DFT results

intermetallic Zr8GaCo3 [P422, no. 89]
functional: TM
average volume per atom: 18.5 A^3/atom

BaEu3H4Cl4 [I4mm, no. 107]
functional: PET-OMat-S (machine-learned potential)
average volume per atom: 20.2 A^3/atom

BiSb3Te3S3 [Pm, no. 6]
functional: DFT (PBEsol)
average volume per atom: 29.5 A^3/atom

C54 TiGe2
functional: DFT (r2SCAN)
average volume per atom: 15.8 A^3/atom
experimental value: volume 15.97 Å³/atom (diffraction)

FrCsKNbO4 [I-4, no. 82]
functional: hybrid DFT (HSE06)
average volume per atom: 24.4 A^3/atom

Pb3Sn3S4Te2 [Cm]
functional: DFT (PBEsol)
average volume per atom: 27.0 A^3/atom

intermetallic Sr6LiMgPd6 [C2/m, no. 12]
functional: DFT (r2SCAN)
average volume per atom: 25.8 A^3/atom

platinum germanide (PtGe2) [P2_1/c, no. 14]
functional: PET-OMat-S (machine-learned potential)
average volume per atom: 18.9 A^3/atom
experimental value: PtGe2 (Pnnm): volume 17.39 Å³/atom (diffraction)

Mn4Co2SiGe [P-4m2]
functional: DFT (r2SCAN)
remark: doubtful
average volume per atom: 11.7 A^3/atom

TiCu3 [Pmmn]
functional: DFT (r2SCAN)
average volume per atom: 12.6 A^3/atom

GeC [Cmc21]
functional: PET-OMat-S (machine-learned potential)
average volume per atom: 12.2 A^3/atom

intermetallic YCo4Sn6 [I-42m, no. 121]
functional: MACE-MPA-0 (machine-learned potential)
average volume per atom: 19.0 A^3/atom

ordered GaSe0.5S0.5 [P-3m1, no. 164]
functional: r2SCAN+D3(BJ)
average volume per atom: 23.0 A^3/atom

AlGa3P2Sb2 [Pm, no. 6]
functional: DFT (PBEsol)
average volume per atom: 24.1 A^3/atom

Hf2NbCN2 [I4mm, no. 107]
functional: MACE-MPA-0 (machine-learned potential)
average volume per atom: 11.7 A^3/atom

intermetallic Sc5Ag4Al [P4/mmm, no. 123]
functional: DFT (r2SCAN)
average volume per atom: 19.8 A^3/atom

IrCo3 [P-6m2]
functional: DFT (PBEsol)
average volume per atom: 11.6 A^3/atom

Pt8Sn [I4/mmm]
functional: optPBE-vdW
average volume per atom: 16.3 A^3/atom

intermetallic Ag5Zn2Ga4 [C2/m, no. 12]
functional: SevenNet-l3i5 (machine-learned potential)
average volume per atom: 17.6 A^3/atom

Cu2AgTaSSe3 [Cm, no. 8]
functional: DFT (r2SCAN)
average volume per atom: 24.4 A^3/atom

hafnium tantalum molybdenum carbide (HfTa2MoC4) [C2/m, no. 12]
functional: PET-OMAD-S (machine-learned potential)
average volume per atom: 11.0 A^3/atom

hafnium zirconium cobalt silicide (HfZr2Co4Si4) [Imm2, no. 44]
functional: DFT (PBEsol)
average volume per atom: 13.7 A^3/atom

intermetallic Ta2Co3 [Fdd2, no. 43]
functional: DFT (PBEsol)
average volume per atom: 13.0 A^3/atom

La2AsSe [I4_1/amd, no. 141]
functional: DFT (PBEsol)
average volume per atom: 27.9 A^3/atom